DFT results

Within r2SCAN, LiAgBi2I8 [C2/m] is found to have a mass per unit volume of 5.395 g cm⁻³, an average nearest-neighbor distance of 3.050 Å, an a-axis length of 15.09 Å, a b of 8.840 Å, a unit-cell edge length c of 8.648 Å and a β angle of the conventional unit cell of 124.3 degrees.
ordered Al1.5Ga0.5O3 [Cm] was studied in PBEsol, where its mass per unit volume equals 4.195 g cm⁻³, its average nearest-neighbor distance equals 1.801 Å, its a-axis length equals 11.96 Å, its b equals 2.960 Å, its unit-cell edge length c equals 5.681 Å and its β angle of the conventional unit cell equals 103.8 degrees.
TiW2ReS8 [Pmm2] was studied in PBE+D3(BJ), where its mass per unit volume equals 6.895 g cm⁻³, its average nearest-neighbor distance equals 2.394 Å, its a-axis length equals 3.191 Å, its b equals 11.73 Å, its unit-cell edge length c equals 5.523 Å and its average nearest-neighbor distance around W (CN = 6) equals 2.407 Å.
Within PBEsol, ordered In0.5Ga0.25Al0.25N [Pm] is found to have a mass per unit volume of 6.094 g cm⁻³, an average nearest-neighbor distance of 1.973 Å, an a-axis length of 5.414 Å, a b of 3.316 Å, a unit-cell edge length c of 5.804 Å and a β angle of the conventional unit cell of 90.06 degrees.
Within PBE, SrSnPb2 [P4/mmm] is found to have a mass per unit volume of 8.248 g cm⁻³, an average nearest-neighbor distance of 3.527 Å, an a-axis length of 4.988 Å, a unit-cell edge length c of 5.024 Å, an average nearest-neighbor distance around Pb (CN = 12) of 3.535 Å and an average nearest-neighbor distance around Sn (CN = 12) of 3.535 Å.
Cs3K [Fm-3m] was studied in r2SCAN, where its mass per unit volume equals 1.686 g cm⁻³, its average nearest-neighbor distance equals 5.193 Å, its a-axis length equals 11.99 Å, its average nearest-neighbor distance around Cs (CN = 8) equals 5.193 Å and its average nearest-neighbor distance around K (CN = 8) equals 5.193 Å.
ordered Ta2.5Nb0.5Sb [P-4m2] was studied in r2SCAN, where its mass per unit volume equals 14.04 g cm⁻³, its average nearest-neighbor distance equals 2.713 Å, its a-axis length equals 5.280 Å, its unit-cell edge length c equals 5.266 Å, its average nearest-neighbor distance around Nb (CN = 14) equals 3.067 Å and its average nearest-neighbor distance around Ta (CN = 14) equals 3.065 Å.
Mg2CdZnTeSO2 [Pm] was studied in r2SCAN, where its mass per unit volume equals 4.590 g cm⁻³, its average nearest-neighbor distance equals 2.154 Å, its a-axis length equals 6.122 Å, its b equals 3.886 Å, its unit-cell edge length c equals 6.359 Å and its β angle of the conventional unit cell equals 91.00 degrees.
Within PBEsol, Na2Ga2SiGe3O12 [P1] is found to have a mass per unit volume of 4.596 g cm⁻³, an average nearest-neighbor distance of 1.799 Å, an a-axis length of 5.431 Å, a b of 6.596 Å, a unit-cell edge length c of 6.641 Å and an average nearest-neighbor distance around Si (CN = 4) of 1.644 Å.
Within PBE, Mg2ZnCd3O6 [Cm] is found to have a mass per unit volume of 5.232 g cm⁻³, an average nearest-neighbor distance of 2.050 Å, an a-axis length of 12.79 Å, a b of 3.443 Å, a unit-cell edge length c of 8.136 Å and a β angle of the conventional unit cell of 104.2 degrees.
ordered Hf0.5Ti0.5Te2 [C2/m] was studied in PBE+D3(BJ), where its mass per unit volume equals 7.581 g cm⁻³, its average nearest-neighbor distance equals 2.792 Å, its a-axis length equals 14.52 Å, its b equals 3.791 Å, its unit-cell edge length c equals 6.568 Å and its β angle of the conventional unit cell equals 116.7 degrees.
Within PBE, Mo4W2CoIr [Pm] is found to have a mass per unit volume of 13.69 g cm⁻³, an average nearest-neighbor distance of 2.525 Å, an a-axis length of 4.967 Å, a b of 4.929 Å, a unit-cell edge length c of 4.967 Å and a β angle of the conventional unit cell of 90.02 degrees.
In the lab, PdSn4 (Ccce) shows a = 6.441 Å (298 K, Bond X-ray diffractometry, on the paper's own axes). Within PBEsol, PdSn4 [Ccce] is found to have a mass per unit volume of 8.195 g cm⁻³, an average nearest-neighbor distance of 2.778 Å, an a-axis length of 6.428 Å, a b of 11.43 Å, a unit-cell edge length c of 6.410 Å and an average nearest-neighbor distance around Pd (CN = 8) of 2.787 Å.
Experimentally, ZnCO3 (R-3c) has a density of 4398 kg/m³, or 4.398 g/cm³ (trigonal, 298 K) and a = 4.653, c = 15.025 Å (calcite type (smithsonite), 299 K, X-ray diffraction). calcite-type ZnCO3 was studied in PBE, where its mass per unit volume equals 4.244 g cm⁻³, its average nearest-neighbor distance equals 1.468 Å, its a-axis length equals 4.720 Å, its unit-cell edge length c equals 15.26 Å and its average nearest-neighbor distance around Zn (CN = 6) equals 2.145 Å.
Na2TeO3 [P-3] was studied in PBEsol, where its mass per unit volume equals 4.079 g cm⁻³, its average nearest-neighbor distance equals 2.067 Å, its a-axis length equals 5.772 Å, its unit-cell edge length c equals 6.253 Å and its average nearest-neighbor distance around Na (CN = 6) equals 2.515 Å.
Within LDA, Li2SiGeO5 [Cc] is found to have a mass per unit volume of 3.107 g cm⁻³, an average nearest-neighbor distance of 1.699 Å, an a-axis length of 5.806 Å, a b of 14.88 Å, a unit-cell edge length c of 4.815 Å and a β angle of the conventional unit cell of 90.19 degrees.
Within PBEsol, ScInGa2O6 [R3] is found to have a mass per unit volume of 6.071 g cm⁻³, an average nearest-neighbor distance of 1.968 Å, an a-axis length of 5.214 Å, a unit-cell edge length c of 13.78 Å, an average nearest-neighbor distance around Sc (CN = 6) of 2.114 Å and an average nearest-neighbor distance around In (CN = 6) of 2.179 Å.
Within PBEsol, ordered CsMgCl1.5I1.5 [Pm] is found to have a mass per unit volume of 3.835 g cm⁻³, an average nearest-neighbor distance of 2.854 Å, an a-axis length of 7.733 Å, a b of 6.536 Å, a unit-cell edge length c of 7.767 Å and a β angle of the conventional unit cell of 117.9 degrees.
Within PBE, CoAg [P4/mmm] is found to have a mass per unit volume of 9.532 g cm⁻³, an average nearest-neighbor distance of 2.681 Å, an average nearest-neighbor distance around Ag (CN = 12) of 2.741 Å and an average nearest-neighbor distance around Co (CN = 12) of 2.741 Å.
Within PBE, ordered In0.5Ga1.5P0.5Sb0.5Bi [Cm] is found to have a mass per unit volume of 6.059 g cm⁻³, an average nearest-neighbor distance of 2.602 Å, an a-axis length of 8.858 Å, a b of 8.792 Å, a unit-cell edge length c of 6.297 Å and a β angle of the conventional unit cell of 90.24 degrees.
Au2SiP2 [Cmcm] was studied in PBEsol, where its mass per unit volume equals 8.398 g cm⁻³, its average nearest-neighbor distance equals 2.284 Å, its a-axis length equals 3.103 Å, its b equals 11.15 Å, its unit-cell edge length c equals 11.06 Å and its average nearest-neighbor distance around Si (CN = 9) equals 3.150 Å.
CdHg4ZnSe3Te3 [Cm] was studied in r2SCAN, where its mass per unit volume equals 7.085 g cm⁻³, its average nearest-neighbor distance equals 2.670 Å, its a-axis length equals 16.57 Å, its b equals 4.445 Å, its unit-cell edge length c equals 10.58 Å and its β angle of the conventional unit cell equals 105.7 degrees.
Within r2SCAN, Zr3C [P6322] is found to have a mass per unit volume of 6.194 g cm⁻³, an average nearest-neighbor distance of 2.306 Å, an a-axis length of 5.752 Å, a unit-cell edge length c of 5.346 Å and an average nearest-neighbor distance around C (CN = 6) of 2.306 Å.
W6CoIr [Pm-3] was studied in PBE, where its mass per unit volume equals 18.26 g cm⁻³, its average nearest-neighbor distance equals 2.548 Å, its a-axis length equals 4.976 Å and its average nearest-neighbor distance around W (CN = 14) equals 2.891 Å.
ordered CdIn0.5Ga1.5S4 [C2] was studied in r2SCAN, where its mass per unit volume equals 4.006 g cm⁻³, its average nearest-neighbor distance equals 2.316 Å, its a-axis length equals 7.985 Å, its b equals 10.49 Å, its unit-cell edge length c equals 7.969 Å and its β angle of the conventional unit cell equals 90.02 degrees.
Within PBEsol, KLaSiCO6 [Pmn21] is found to have a mass per unit volume of 3.543 g cm⁻³, an average nearest-neighbor distance of 1.663 Å, an a-axis length of 5.458 Å, a b of 6.366 Å, a unit-cell edge length c of 8.473 Å and an average nearest-neighbor distance around C (CN = 3) of 1.300 Å.
ordered InS0.5Se0.5 [Cm] was studied in PBE+D3(BJ), where its mass per unit volume equals 5.079 g cm⁻³, its average nearest-neighbor distance equals 2.569 Å, its a-axis length equals 16.59 Å, its b equals 3.959 Å, its unit-cell edge length c equals 6.854 Å and its β angle of the conventional unit cell equals 98.34 degrees.
ordered LiTa0.75Nb0.25O3 [R3] was studied in r2SCAN, where its mass per unit volume equals 6.745 g cm⁻³, its average nearest-neighbor distance equals 1.934 Å, its a-axis length equals 5.136 Å, its unit-cell edge length c equals 27.66 Å, its average nearest-neighbor distance around Nb (CN = 6) equals 1.996 Å and its average nearest-neighbor distance around Ta (CN = 6) equals 1.997 Å.
ordered Rb2Se0.25S0.75 [Pm-3m] was studied in PBE, where its mass per unit volume equals 2.890 g cm⁻³, its average nearest-neighbor distance equals 3.412 Å, its a-axis length equals 7.902 Å, its average nearest-neighbor distance around Se (CN = 8) equals 3.467 Å and its average nearest-neighbor distance around S (CN = 8) equals 3.407 Å.
Ga2Al2NAs3 [Pm] was studied in PBE, where its mass per unit volume equals 4.417 g cm⁻³, its average nearest-neighbor distance equals 2.218 Å, its a-axis length equals 6.635 Å, its b equals 3.879 Å, its unit-cell edge length c equals 6.681 Å and its β angle of the conventional unit cell equals 109.1 degrees.
Li3NbTe2S2 [Cmm2] was studied in PBEsol, where its mass per unit volume equals 2.933 g cm⁻³, its average nearest-neighbor distance equals 2.426 Å, its a-axis length equals 8.414 Å, its b equals 9.293 Å, its unit-cell edge length c equals 6.272 Å and its average nearest-neighbor distance around S (CN = 4) equals 2.414 Å.
Within PBE, Na3Ta2NbO9 [P-3m1] is found to have a mass per unit volume of 5.871 g cm⁻³, an average nearest-neighbor distance of 2.152 Å, an a-axis length of 5.626 Å, a unit-cell edge length c of 6.890 Å, an average nearest-neighbor distance around Ta (CN = 6) of 1.990 Å and an average nearest-neighbor distance around Nb (CN = 6) of 1.987 Å.